First-principles data

We ran r2SCAN meta-GGA on orthorhombic ordered CdSe0.75Te0.25 (Pmm2, #25) and found that its cell volume per atom is 30.4 A^3/atom. We ran GGA-PBEsol on rhombohedral Co3In2Te2 (R-3m, #166) (spins antiparallel between neighbouring (0001) planes) and found that its cell volume per atom is 18.1 A^3/atom. We ran GGA-PBE on rhombohedral K4ZnCSe (R3m, #160) ((0001) biaxial strain, ε = -3%) and found that its cell volume per atom is 30.6 A^3/atom. When Hg2BrI (I4mm) (+1% biaxial strain in the (110) plane) is calculated with GGA-PBEsol, the cell volume per atom is 32.6 A^3/atom. When monoclinic ordered Ge0.25Si0.75 (C2/m, #12) (-0.75% uniaxial strain parallel to [100]) is calculated with GGA-PBE, the cell volume per atom is 21.2 A^3/atom. When orthorhombic FeRhPdNi (Pmmm, #47) is calculated with GGA-PBE, the cell volume per atom is 13.3 A^3/atom. We ran RPBE on orthorhombic Cd3CSe (Pmmm, #47) and found that its cell volume per atom is 22.7 A^3/atom. We ran GFN1-xTB (tight binding) on orthorhombic B2NAs (Pmm2, #25) (remark: doubtful: it relaxed to a cell whose proportions differ from the given one's by over 8%) and found that its cell volume per atom is 12.7 A^3/atom. We ran PET-OMAD-S (machine-learned potential) on cubic ordered Zr0.5Ti0.5Ir2 (F-43m, #216) (external pressure of 20 GPa) and found that its cell volume per atom is 15.0 A^3/atom. When HfSi (Cmmm) is calculated with DFT-LDA, the cell volume per atom is 16.5 A^3/atom. Experimentally, HfSi (Pnma) has a volume of 16.97 Å³/atom (diffraction). We ran PBE+D3(BJ)-ATM on trigonal ordered Na0.5Li0.5Se (P3m1, #156) and found that its cell volume per atom is 21.6 A^3/atom. We ran MACE-MPA-0 (machine-learned potential) on Al6C3N2 (R-3m) and found that its cell volume per atom is 11.5 A^3/atom. In experiments on it, the volume is 11.08 Å³/atom (diffraction). When monoclinic ordered Sn0.25Si0.75O2 (C2, #5) (external pressure of 9 GPa) is calculated with MACE-MPA-0 (machine-learned potential), the cell volume per atom is 12.0 A^3/atom. We ran GFN1-xTB (tight binding) on orthorhombic WMo2ReS8 (Pmm2, #25) (+1.2% uniaxial strain parallel to [010]) (remark: doubtful: it relaxed to a cell whose proportions differ from the given one's by over 8%) and found that its cell volume per atom is 17.6 A^3/atom. We ran GGA-PBEsol on rhombohedral Ga6AlP3As4 (R3m, #160) (+3% uniaxial strain parallel to [11-20]) and found that its cell volume per atom is 21.9 A^3/atom. We ran PET-MAD-S 1.6+D3(BJ) (machine-learned potential) on tetragonal ordered Sn0.5Ge0.5O2 (P-421m, #113) and found that its cell volume per atom is 10.6 A^3/atom. When monoclinic NbRe3S4Se4 (Pm, #6) is calculated with PBE+D3(BJ), the cell volume per atom is 18.7 A^3/atom. We ran r2SCAN meta-GGA on calcite-type FeBO3 (+1.6% uniaxial strain parallel to [0001]) (remark: not the ground state) and found that its cell volume per atom is 9.1 A^3/atom. Experiment gives unstrained FeBO3 (R-3c) a volume of 8.95 Å³/atom (diffraction). When tetragonal V2O2Te (I41md, #109) is calculated with GGA-PBEsol, the cell volume per atom is 15.2 A^3/atom. When hcp Pt (P63/mmc, #194) is calculated with EAM (force field), the cell volume per atom is 15.2 A^3/atom. When Pt (Fm-3m) is measured, the volume is 15.08 Å³/atom (diffraction). When WMoS4 (P-6m2) is calculated with PBE+D3(BJ), the cell volume per atom is 17.3 A^3/atom. When Nb4CN2 (I4/mmm) (-1.5% biaxial strain in the (001) plane) is calculated with r2SCAN meta-GGA, the cell volume per atom is 11.9 A^3/atom. When hexagonal BiF5 (P63/mmc, #194) is calculated with PET-MAD-S 1.6+D3(BJ) (machine-learned potential), the cell volume per atom is 17.3 A^3/atom. Measurements on BiF5 (I4/m) find a volume of 15.26 Å³/atom (diffraction). When rock-salt HfN is calculated with GGA-PBE, the cell volume per atom is 11.8 A^3/atom. When it is measured, the volume is 11.53 Å³/atom (diffraction). We ran GGA-PBE on Sc2Sn2O7 (Fd-3m) (at 12 GPa) and found that its cell volume per atom is 11.4 A^3/atom. When cubic CsPbBr3 (Pm-3m, #221) is calculated with GGA-PBE, the cell volume per atom is 43.4 A^3/atom. In the lab, it shows a volume of 40.45 Å³/atom (diffraction). We ran rev-vdW-DF2 on trigonal CuGeAl2Se5 (P3m1, #156) and found that its cell volume per atom is 20.5 A^3/atom. We ran DFT-LDA on cubic ScPb2TaO6 (Fm-3m, #225) and found that its cell volume per atom is 13.0 A^3/atom. We ran r2SCAN meta-GGA on rhombohedral ScSbSe3 (R3m, #160) (external pressure of 8 GPa) and found that its cell volume per atom is 22.2 A^3/atom. We ran MACE-MPA-0 (machine-learned potential) on orthorhombic YSc4InN6 (Amm2, #38) ((001) biaxial strain, ε = -1.2%) and found that its cell volume per atom is 14.1 A^3/atom. We ran GGA-PBEsol on niccolite (NiAs) ((10-10) biaxial strain, ε = -1%) and found that its cell volume per atom is 13.8 A^3/atom. In the lab, unstrained NiAs (P63/mmc) shows a volume of 14.07 Å³/atom (diffraction). We ran MACE-MPA-0 (machine-learned potential) on tetragonal CuCo7 (P4/mmm, #123) and found that its cell volume per atom is 11.0 A^3/atom.